crystal & symmetry & system & method & volume per atom [A^3/atom] & measured \\
\hline
Hf₄AlN₃ & P6₃/mmc, #194 & - & PBE & 13.6 & - \\
NbP & I41md & +3% uniaxial strain along [001] & PBEsol & 15.9 & - \\
α-cristobalite-like carbon dioxide & - & - & LDA & 7.3 & CO2 (Pa-3): volume 14.82 Å³/atom (150 K, diffraction) \\
Sr₂FeO₃Cl & P4/nmm, #129 & +3% uniaxial strain along [110] & PET-OMat-S (machine-learned potential) & 16.7 & unstrained Sr2FeO3Cl (P4/nmm): volume 15.72 Å³/atom (diffraction) \\
In₂AlAs₃ & I4̄m2, #119 & - & PET-MAD-S 1.6 (machine-learned potential) & 26.4 & - \\
HgCuC₂O₆ & R3̄, #148 & - & PBE & 11.2 & - \\
AlB₃N₄ & Pmm2, #25 & - & rev-vdW-DF2 & 10.4 & - \\
selenium & C2/m, #12 & at 3 GPa & r2SCAN & 21.8 & Se (P21/c) at ambient pressure: volume 29.25 Å³/atom (150 K, diffraction) \\